{"compound": "h-BN", "space_group": "P63/mmc", "system": "-3% biaxial strain in the (0001) plane", "method": "GFN1-xTB (tight binding)", "E_strain [meV atom⁻¹]": 61.31, "mean in-plane stress σ_∥ (positive = tensile) [GPa]": -38.21}
{"compound": "GaAl4Sb5", "space_group": "Cm", "system": "+2.4% biaxial strain in the (100) plane", "method": "PBE0@PBE", "computed smallest direct gap [eV]": 1.630, "measured": "Al0.8Ga0.2Sb (alloy, F-43m): band gap 1.49 eV (300 K, cast ingot, p-type 8.6e17 to 2.8e18 cm-3, optical)"}
{"compound": "TiPdAlAs", "space_group": "Pmn21", "system": "-0.8% uniaxial strain along [010]", "method": "DFT (PBE)", "V/N [A^3/atom]": 17}
{"compound": "AlBNP", "space_group": "P-6m2", "method": "PBE+D3(BJ)", "computed smallest direct gap [eV]": 0.472}
{"compound": "B20 iron monosilicide", "method": "DFT (PBE)", "unit-cell edge length a [Å]": 4.464, "theoretical density [g/cm^3]": 6.267, "mean nearest-neighbour (NN) spacing [Å]": 2.286, "minimum first-shell distance around Si [Å]": 2.286, "maximum distance from Si to its first-shell neighbors [Å]": 2.768, "measured": "a = 4.487 Å (FeSi type), density 6.1 g/cm³"}
{"compound": "In₂O₃ (diindium trioxide)", "space_group": "C2/m, monoclinic", "method": "HSE06 hybrid DFT", "computed energy gap [eV]": 2.5, "measured": "In2O3 (Ia-3): band gap 2.8 eV (indirect)"}
{"compound": "body-centered cubic vanadium metal", "method": "DFT-LDA", "N(E) within ~0.2 eV of E_F [states/eV per atom]": 1.654, "mean Fermi speed [10⁵ m/s]": 4.257, "shear modulus (VRH average) [GPa]": 26.53, "VRH-averaged elastic modulus E [GPa]": 76.33, "single-crystal elastic constant C11 [GPa]": 315.3, "single-crystal elastic constant C12 [GPa]": 153.1, "measured": "shear modulus 46.7 GPa (A2), Young's modulus 127.6 GPa (isotropic), C11 230 GPa (bcc, single crystal), C12 119 GPa (cubic, single crystal, 293 K)"}
{"compound": "ZrOS (zirconium oxide sulfide)", "space_group": "P3m1, trigonal", "method": "vdW-DF", "remark": "without LO-TO splitting", "maximum zone-center phonon frequency (no LO-TO splitting) [cm^-1]": 407}
{"compound": "CuBrCl", "space_group": "Imm2", "method": "DFT-LDA", "magnetization M [μB/atom]": 0.0}
{"compound": "BaSrNiF₆", "space_group": "Aea2, orthorhombic", "method": "r2SCAN meta-GGA", "magnetization M [μB/atom]": 0.2}
{"compound": "Pb₃SeTe₂", "space_group": "C2/m, monoclinic", "method": "r2SCAN meta-GGA", "average Pb-site bond length (6 nearest neighbors) [Å]": 3.210}
{"compound": "ZrNb₅N₆", "space_group": "Cmmm, orthorhombic", "method": "PET-MAD-S 1.6 (machine-learned potential)", "V/N [A^3/atom]": 11}
{"compound": "CsAgO", "space_group": "I4/mmm", "system": "started as I4/mmm", "method": "DFT (PBEsol)", "V/N [A^3/atom]": 26, "measured": "volume 26.96 Å³/atom (diffraction)"}
{"compound": "Hf₃Zr₂N₅", "space_group": "C2/m, monoclinic", "system": "-3% uniaxial strain along [100], other dimensions held", "method": "r2SCAN meta-GGA", "mean nearest-neighbour (NN) spacing [Å]": 2.224, "minimum first-shell distance around N [Å]": 2.203, "maximum distance from N to its first-shell neighbors [Å]": 2.334}
{"compound": "Ti3HfCAs3", "space_group": "R3m", "method": "PET-MAD-S 1.6 (machine-learned potential)", "V/N [A^3/atom]": 16}
{"compound": "GaAlAs₂", "space_group": "Pmn2₁, orthorhombic", "method": "DFT (PBE)", "computed energy gap [eV]": 0.9}
{"compound": "Cd₂SeTe", "space_group": "R3m, rhombohedral", "method": "DFT (PBE)", "lowest zone-center optical phonon frequency (negative if imaginary) [cm^-1]": 31.72}
{"compound": "BaSi₆N₈", "space_group": "Imm2, orthorhombic", "system": "-1% biaxial strain in the (100) plane", "method": "DFT (PBE)", "V/N [A^3/atom]": 12}
{"compound": "PdAs₂ (palladium diarsenide)", "space_group": "C2/c, monoclinic", "method": "DFT (PBEsol)", "V/N [A^3/atom]": 19, "measured": "PdAs2 (Pa-3): volume 17.87 Å³/atom (diffraction)"}
{"compound": "ZrTiS3Se", "space_group": "P3m1", "method": "r²SCAN+D3(BJ)", "unit-cell edge length a [Å]": 3.576, "c lattice constant [Å]": 11.66, "theoretical density [g/cm^3]": 4.040, "mean nearest-neighbour (NN) spacing [Å]": 2.516, "minimum first-shell distance around S [Å]": 2.458, "maximum distance from S to its first-shell neighbors [Å]": 2.529}
{"compound": "Mg₂SnSiN₄", "space_group": "Ama2, orthorhombic", "method": "DFT-LDA", "formation energy [eV/atom]": -0.9}
{"compound": "MgCdTe₂", "space_group": "I4̄2d, tetragonal", "method": "DFT (PBE)", "V/N [A^3/atom]": 35}
{"compound": "AlCu", "space_group": "P1̄, triclinic", "system": "-2% uniaxial strain along [001]", "method": "EAM (force field)", "E_strain [meV atom⁻¹]": 2.385, "uniaxial tensile stress (negative in compression) [GPa]": -2.331}
{"compound": "Fe3TlTe3", "space_group": "P63/m", "method": "PW91", "remark": "doubtful: it includes the strain energy of another functional's geometry", "formation energy [eV/atom]": -0.1}
{"compound": "Fe₂Co₃Pt", "space_group": "Cmmm, orthorhombic", "system": "-2% biaxial strain in the (001) plane", "method": "DFT (PBE)", "unit-cell edge length a [Å]": 4.086, "lattice constant b [Å]": 12.13, "c lattice constant [Å]": 2.955, "theoretical density [g/cm^3]": 10.96, "mean nearest-neighbour (NN) spacing [Å]": 2.456, "minimum first-shell distance around Co [Å]": 2.434}
{"compound": "Sc2Sb2SeSTe4", "space_group": "Imm2", "system": "on the lattice of Ga2Sb2SeSTe4", "method": "DFT (PBEsol)", "remark": "doubtful", "N(E) within ~0.2 eV of E_F [states/eV per atom]": 0.440}
{"compound": "YCrO3", "space_group": "R-3c", "method": "WC+U", "magnetization M [μB/atom]": 0.0}
{"compound": "Ba₂TiSnO₆", "space_group": "Amm2, orthorhombic", "system": "+2.4% uniaxial strain along [100]", "method": "DFT (PBEsol)", "remark": "doubtful", "direction-averaged hole mass m_h (harmonic mean) [m_0]": 1.099}
{"compound": "HfZrGe2O8", "space_group": "I-4", "method": "MACE-MPA-0+D3(BJ) (machine-learned potential)", "formation energy [eV/atom]": -2.8}
{"compound": "TlGaSeTe", "space_group": "R3m", "method": "PET-OMat-S (machine-learned potential)", "remark": "doubtful: it includes the strain energy of another functional's geometry", "formation energy [eV/atom]": -0.2}
{"compound": "ScInBi₂O₆", "space_group": "R3, rhombohedral", "method": "DFT-LDA", "direction-averaged hole mass m_h (harmonic mean) [m_0]": 3.621}
{"compound": "GaInN2", "space_group": "Pm", "method": "DFT (PBE)", "remark": "doubtful: it includes the strain energy of another functional's geometry", "formation energy [eV/atom]": 0.2}